Q: What does B3LYP give for berlinite-type boron phosphate?
A: The theoretical band gap is 9.31 eV.

Task: estimate the rev-vdW-DF2 result for Hf2Zr3S7Se3 in P3m1 (-1.5% biaxial strain in the (0001) plane).
Answer: energy relative to the unstrained cell 5.292 meV/atom and mean in-plane stress, positive in tension -2.428 GPa

In experiments on SiO2 (P42/mnm), the optical gap is 8.75 eV (single crystal, 290 K, optical absorption threshold).
Task: estimate the PBE0+D4 result for α-quartz SiO2 in P3221.
Answer: theoretical smallest direct gap 8.711 eV

Task: estimate the DFT (LDA) result for double perovskite K2LiScF6 (pressure: 6 GPa).
Answer: mean electron mass 4.42 m_e

Task: estimate the DFT (PBEsol) result for TaTiRe2 in P2/m (-0.5% biaxial strain in the (001) plane).
Answer: density of states within about 0.2 eV of the Fermi level 0.511 states/eV per atom, energy relative to the unstrained cell 1.020 meV/atom and mean in-plane stress, positive in tension -2.217 GPa

Q: What does DFT (PBEsol) give for tetragonal Ag2Li3F5 in I4/mmm?
A: The lattice constant a is 2.938 Å, the lattice constant c is 24.03 Å, the density is 5.310 g/cm³, the mean distance to the nearest neighbour is 2.042 Å, the shortest distance from Ag to its first shell of neighbours is 2.336 Å and the longest distance from Ag to its first shell of neighbours is 2.336 Å.

Q: What does DFT (PBE) give for tetragonal Cd2SeS in P-4m2 (uniaxial ε_[100] = +2%, ε⊥ = 0)?
A: The theoretical smallest direct gap is 0.756 eV.

Task: estimate the AM05 result for cubic MoFe2Al in Fm-3m (remark: not the ground state).
Answer: net moment 0.19 μB/atom

Task: estimate the HSE06@PBE result for CdZn2S3 in Imm2 (+1% biaxial strain in the (100) plane).
Answer: theoretical smallest direct gap 2.453 eV

Task: estimate the PET-OMAD-S (machine-learned potential) result for ScInN2 in C2/m.
Answer: volume 11.9 Å³/atom

Task: estimate the GFN1-xTB (tight binding) result for tetragonal In5PAs4 in I-4m2 (+4.5% (001) biaxial strain).
Answer: energy relative to the unstrained cell 16.13 meV/atom and mean in-plane stress, positive in tension 2.016 GPa

Task: estimate the LAK result for hexagonal YGa2 in P6/mmm (uniaxial ε_[0001] = +3%, ε⊥ = 0).
Answer: density of states within about 0.2 eV of the Fermi level 0.366 states/eV per atom, mean Fermi velocity 6.940 10⁵ m/s, energy relative to the unstrained cell 4.659 meV/atom and uniaxial stress, positive in tension 3.284 GPa

Q: What does HSEsol give for trigonal Sr2CaO3 in P-3m1 (+2.4% (0001) biaxial strain)?
A: The theoretical smallest direct gap is 4.953 eV.

Q: What does DFT (PBE) give for orthorhombic AsTaO4 in Cmcm?
A: The energy of formation is -2.05 eV/atom.

Task: estimate the PBE+U result for Li4RuMnO6 in C2.
Answer: largest spin moment on one atom 3.710 μB

Experiment gives Fe (Fm-3m) an ordered moment of 0.7 μB (γ (fcc), for Fe, approximate, metastable γ-Fe at low temperature). Experiment gives Fe (phase not stated) a transverse speed of sound of 3240 m/s (polycrystal, 293 K, isotropic, unbounded solid) and a Debye temperature of 470 K (mostly from low-temperature calorimetry).
Q: What does DFT (PBE) give for fcc iron in Fm-3m (remark: not the ground state)?
A: The largest spin moment on one atom is 1.101 μB, the transverse speed of sound in a polycrystal is 3.963 km/s and the elastic Debye temperature is 595.2 K.

Task: estimate the GLLB-SC result for orthorhombic Cd3ZnF8 in Cmmm.
Answer: mean electron mass 0.52 m_e

Q: What does DFT (PBE) give for orthorhombic Ge2N2O in Cmc21 (uniaxially strained by +3% along [010])?
A: The energy relative to the unstrained cell is 5.153 meV/atom and the uniaxial stress, positive in tension is 4.047 GPa.

Q: What does DFT (r2SCAN) give for rhombohedral NaSr3VO6 in R-3c?
A: The largest spin moment on one atom is 0.000 μB.

Q: What does DFT (PBEsol) give for orthorhombic NaLiFe2F6 in Amm2 (uniaxially strained by +0.5% along [100])?
A: The largest spin moment on one atom is 3.644 μB, the energy relative to the unstrained cell is 0.016 meV/atom and the uniaxial stress, positive in tension is 0.195 GPa.

Task: estimate the DFT (LDA) result for cubic HfPtSi in F-43m (pressure: 16 GPa).
Answer: theoretical band gap 1.54 eV

Task: estimate the PBE+D3(BJ) result for rhombohedral Al2SeS in R3m (pressure: 1.5 GPa).
Answer: volume 21.9 Å³/atom

Experiment gives unstrained KMgSb (P4/nmm) a volume of 31.65 Å³/atom (diffraction).
Task: estimate the DFT (LDA) result for tetragonal KMgSb in P4/nmm (-4.5% (110) biaxial strain).
Answer: volume 28.0 Å³/atom

Task: estimate the PET-MAD-S 1.6 (machine-learned potential) result for LiIrIn2 in Fm-3m.
Answer: shear modulus (Hill average) 42.49 GPa, Young's modulus (Hill average) 112.7 GPa, elastic constant C11 129.9 GPa, elastic constant C12 96.89 GPa, elastic constant C44 78.38 GPa and Poisson's ratio (Hill average) 0.326

Q: What does DFT (PBEsol) give for tetragonal AgHf2Sb3 in P-4m2?
A: The lowest optical phonon at the zone centre (negative if imaginary) is 58.12 cm⁻¹.

Task: estimate the PET-OMAD-S (machine-learned potential) result for tetragonal AgCuAl4 in P4/mmm.
Answer: elastic constant C44 36.58 GPa

Task: estimate the PBE+U result for tetragonal V2SO6 in P42/mnm.
Answer: largest spin moment on one atom 1.100 μB

Q: What does PBE+U give for orthorhombic CsRbFeO2 in P212121?
A: The energy of formation is -1.45 eV/atom.

Task: estimate the DFT (r2SCAN) result for B2 ScCd in Pm-3m (remark: doubtful).
Answer: density of states within about 0.4 eV of the Fermi level 0.823 states/eV per atom

Task: estimate the DFT (r2SCAN) result for trigonal PdPtSbI in P3m1.
Answer: density 9.903 g/cm³, mean distance to the nearest neighbour 2.785 Å, lattice constant a 4.106 Å and mean distance from the Sb site to its 6 nearest neighbours 2.739 Å

Task: estimate the MACE-MPA-0 (machine-learned potential) result for orthorhombic SnGeSSe in Pmc21 (remark: doubtful: it relaxed to a cell whose proportions differ from the given one's by over 8%).
Answer: volume 25.3 Å³/atom

Experiment gives K2Te (Fm-3m) a volume of 45.15 Å³/atom (diffraction).
Task: estimate the PET-MAD-S 1.6 (machine-learned potential) result for antifluorite potassium telluride.
Answer: volume 45.2 Å³/atom